Calculated properties

Compound; Symmetry; Method; Remark; Result; expt.
Lu₃Pd₄Y₄; No. 127; r2SCAN; the magnetic order is undecided; "maximum local magnetic moment 0.14 μB; μ_0M 0.11 T; absolute spin polarisation at the Fermi level 18 %"; -
KLa₁₂MoO₂₄Sn₂; No. 148; r2SCAN; the magnetic order is undecided; "maximum local magnetic moment 1.73 μB; μ_0M 0.05 T; ferromagnetic stabilization energy relative to the lowest competing magnetic order 0.0 meV per magnetic atom"; -
As₂NiO₆; No. 136; HSE06; -; "maximum local magnetic moment 1.70 μB; μ_0M 0.00 T; ferromagnetic stabilization energy relative to the lowest competing magnetic order -7.4 meV per magnetic atom"; As2NiO6 (P-31m): ordered moment = 2.11 μB (for Ni, neutron powder diffraction)
Cu2Cd5InS8; P2; r2SCAN; the magnetic order is undecided; "maximum local magnetic moment 0.25 μB; μ_0M 0.00 T; absolute spin polarisation at the Fermi level 0.00 %; ferromagnetic stabilization energy relative to the lowest competing magnetic order 0.0 meV per magnetic atom"; -
Ru₃Y₅; No. 193; r2SCAN; the magnetic order is undecided; "maximum local magnetic moment 0.06 μB; μ_0M 0.02 T; absolute spin polarisation at the Fermi level 8 %; ferromagnetic stabilization energy relative to the lowest competing magnetic order 1 meV per magnetic atom"; -
BCo₄Nd; No. 191; r2SCAN; "4f moments left out; the magnetic order is undecided"; "maximum local magnetic moment 1.93 μB; μ_0M 0.67 T; absolute spin polarisation at the Fermi level 31 %"; ordered moment = 2.4 μB (for Nd, 2 K, 1a site), saturation moment per atom = 0.967 μB (CeCo4B type, 4.2 K)
NaSc6OsBr12; R-3; r2SCAN; -; "maximum local magnetic moment 0.24 μB; μ_0M 0.00 T; ferromagnetic stabilization energy relative to the lowest competing magnetic order -3 meV per magnetic atom"; -
Ni₂O₄Si; No. 227; B3LYP; -; "maximum local magnetic moment 1.69 μB; μ_0M 0.00 T; ferromagnetic stabilization energy relative to the lowest competing magnetic order -1 meV per magnetic atom"; Ni2O4Si (Pnma): ordered moment = 2.03 μB (for Ni, 2 K, neutron powder diffraction)
AsKNi₂O₇Ti; No. 148; r2SCAN+U+rVV10; -; "maximum local magnetic moment 1.71 μB; μ_0M 0.00 T; ferromagnetic stabilization energy relative to the lowest competing magnetic order -1 meV per magnetic atom"; -
Bi₈Ca₁₂NbS₁₆Sc₁₁; No. 164; r2SCAN+rVV10; the magnetic order is undecided; "maximum local magnetic moment 1.53 μB; μ_0M 0.02 T; absolute spin polarisation at the Fermi level 8 %"; -
MnAl2O4 spinel; Fd-3m; r2SCAN+U+rVV10; -; "maximum local magnetic moment 4.00 μB; μ_0M 0.00 T; ferromagnetic stabilization energy relative to the lowest competing magnetic order -30 meV per magnetic atom"; ordered moment = 3.3 μB (spinel, for Mn, neutron diffraction)
CaLaIrSn; Pnma; r2SCAN; the magnetic order is undecided; "maximum local magnetic moment 0.12 μB; μ_0M 0.08 T; absolute spin polarisation at the Fermi level 11 %"; -
RuO3; R-3c; r2SCAN; the magnetic order is undecided; "maximum local magnetic moment 0.58 μB; μ_0M 0.00 T; absolute spin polarisation at the Fermi level 0.00 %; ferromagnetic stabilization energy relative to the lowest competing magnetic order -1 meV per magnetic atom"; -
Cu₂Mg₇N₁₈Ti₉; No. 12; r2SCAN; the magnetic order is undecided; "maximum local magnetic moment 0.51 μB; μ_0M 0.07 T; absolute spin polarisation at the Fermi level 100 %; ferromagnetic stabilization energy relative to the lowest competing magnetic order 0.0 meV per magnetic atom"; -
Mn₂Ni₃Si; No. 194; r2SCAN; -; "maximum local magnetic moment 3.88 μB; μ_0M 0.00 T; absolute spin polarisation at the Fermi level 0.00 %; ferromagnetic stabilization energy relative to the lowest competing magnetic order -24 meV per magnetic atom"; -
Co₁₄Fe₁₂Ga₄Rb; No. 123; r2SCAN; the magnetic order is undecided; "maximum local magnetic moment 3.10 μB; μ_0M 1.69 T; absolute spin polarisation at the Fermi level 2 %; ferromagnetic stabilization energy relative to the lowest competing magnetic order 0.0 meV per magnetic atom"; -
Ge₇O₄₈Ti₁₆W; No. 16; HSE06; the magnetic order is undecided; "maximum local magnetic moment 0.62 μB; μ_0M 0.02 T"; -
Ag₂AlTi; No. 99; r2SCAN; the magnetic order is undecided; "maximum local magnetic moment 0.71 μB; μ_0M 0.00 T; absolute spin polarisation at the Fermi level 0.00 %; ferromagnetic stabilization energy relative to the lowest competing magnetic order -2 meV per magnetic atom"; -
SV; No. 194; r2SCAN; -; "maximum local magnetic moment 2.22 μB; μ_0M 0.00 T; ferromagnetic stabilization energy relative to the lowest competing magnetic order -354 meV per magnetic atom"; -
Al₂As₂Co₄Na; No. 123; r2SCAN; the magnetic order is undecided; "maximum local magnetic moment 0.31 μB; μ_0M 0.00 T; absolute spin polarisation at the Fermi level 0.00 %; ferromagnetic stabilization energy relative to the lowest competing magnetic order 0.0 meV per magnetic atom"; -
Ga₇MoO₂₈Si₈; No. 1; r2SCAN; -; "maximum local magnetic moment 1.62 μB; μ_0M 0.00 T; ferromagnetic stabilization energy relative to the lowest competing magnetic order -1 meV per magnetic atom"; -
BHg₁₀MoO₁₈Zn₆; No. 1; r2SCAN; the magnetic order is undecided; "maximum local magnetic moment 0.16 μB; μ_0M 0.02 T"; -
CrFe₂Pd₄; No. 12; r2SCAN; the magnetic order is undecided; "maximum local magnetic moment 3.51 μB; μ_0M 0.44 T; absolute spin polarisation at the Fermi level 63 %; ferromagnetic stabilization energy relative to the lowest competing magnetic order -180 meV per magnetic atom"; -
MnSiTa; No. 62; r2SCAN; -; "maximum local magnetic moment 2.24 μB; μ_0M 0.58 T; absolute spin polarisation at the Fermi level 31 %; ferromagnetic stabilization energy relative to the lowest competing magnetic order 41 meV per magnetic atom"; -
La₃Si₄; No. 71; r2SCAN; the magnetic order is undecided; "maximum local magnetic moment 0.10 μB; μ_0M 0.04 T; absolute spin polarisation at the Fermi level 23 %"; -
Co₂Cr; No. 194; r2SCAN; -; "maximum local magnetic moment 1.63 μB; μ_0M 0.82 T; absolute spin polarisation at the Fermi level 28 %"; -
AgCrTe₂; No. 166; r2SCAN+rVV10; the magnetic order is undecided; "maximum local magnetic moment 3.31 μB; μ_0M 0.00 T; absolute spin polarisation at the Fermi level 0.00 %; ferromagnetic stabilization energy relative to the lowest competing magnetic order -3 meV per magnetic atom"; -
AgBa₄Mo₅O₂₀; No. 2; r2SCAN+U; the magnetic order is undecided; "maximum local magnetic moment 0.46 μB; μ_0M 0.00 T; ferromagnetic stabilization energy relative to the lowest competing magnetic order -1 meV per magnetic atom"; -
Nb₂Te₄V; No. 12; r2SCAN; -; "maximum local magnetic moment 2.31 μB; μ_0M 0.00 T; absolute spin polarisation at the Fermi level 0.00 %; ferromagnetic stabilization energy relative to the lowest competing magnetic order -12 meV per magnetic atom"; -
CaTcSiO5; C2/c; r2SCAN; -; "maximum local magnetic moment 1.49 μB; μ_0M 0.00 T; ferromagnetic stabilization energy relative to the lowest competing magnetic order -172 meV per magnetic atom"; -
Ni₆O₇; No. 164; r2SCAN+U; -; "maximum local magnetic moment 1.66 μB; μ_0M 0.00 T; ferromagnetic stabilization energy relative to the lowest competing magnetic order -92.8 meV per magnetic atom"; -
Ni3Ge3V2O12; I212121; r2SCAN+U; the magnetic order is undecided; "maximum local magnetic moment 1.69 μB; μ_0M 0.11 T; ferromagnetic stabilization energy relative to the lowest competing magnetic order -14 meV per magnetic atom"; -